Calculated properties

| Compound | Symmetry | System | observed | Functional | Remark | Result |
|---|---|---|---|---|---|---|
| tetragonal Ti₇MnAl₂₄ | P4/mmm | - | - | r²SCAN | - | shear modulus 97 GPa; E 227 GPa |
| Nb2V5Cu3 | Pmm2 | - | - | r²SCAN | - | formation energy 0.00 eV per atom |
| monoclinic HfZrSnO₆ | P2₁/c | - | - | r²SCAN+rVV10 | - | average volume per atom 11.7 Å3/atom |
| PCl5 | P4/nmm | (102) surface | - | r²SCAN+rVV10 | perhaps lowered by a distortion | specific surface energy 0.20 J/m2 |
| trigonal Li₆LaAs₃ | P31m | (21̄1̄1) slab | - | r²SCAN | - | specific surface energy 0.54 J/m2 |
| cubic BiHg₄GaS₄ | F4̄3m | start: HSE06 | - | G0W0@HSE06 with spin-orbit coupling | - | class margin from G₀W₀ quasiparticle energies 0.12 eV; E_inv (G0W0, negative for inverted bands) -0.12 eV; lasting inversion energy E_inv at the G_0W_0 level -0.12 eV |
| cubic Ca₂RuH₆ | Fm3̄m | - | density = 3.32 g/cm³ (fluorite-type metal lattice) | r²SCAN | - | mass density 3.35 g/cm^3; decomposition energy ΔEd (compound minus competing phases) -265 meV/atom; crystal binding energy relative to isolated atoms 3.43 eV per atom |
| triclinic ZrMoGa₃ | P1̄ | - | - | r²SCAN | - | average volume per atom 16.9 Å3/atom |
| As4Te4ICl3 | R3m | light: 520, lifetime: 1, gap: HSE06, bands: semilocal | - | AMSET (on r²SCAN's bands) | - | electron mobility in the cell 86.9 cm² V⁻¹ s⁻¹; hole mobility μp in the solar cell 17.0 cm² V⁻¹ s⁻¹ |
| orthorhombic ScZrMnB₆ | Pbam | double counting: fixed, kelvin: 600 | - | PBEsol+DMFT at 600 K with a fixed double counting, paramagnetic | - | PM-state E_gap (DMFT) 0.0 eV; DMFT quasiparticle mass enhancement m*/mb 1.20; γ per formula unit (DMFT) 4.4 mJ/(mol K²); maximum persistent local magnetic moment along one axis in the paramagnetic state (DMFT) 0.30 μ_B; largest instantaneous local magnetic moment along one axis from DMFT 1.88 μ_B |
| trigonal BiBr | P3̄m1 | - | BiBr (C2/m): volume = 33.90 Å³/atom (diffraction) | optB86b-vdW | - | average volume per atom 45.6 Å3/atom |
| La3Mg4Sb5O21 | C2 | - | - | r²SCAN | - | formation energy -2.46 eV per atom |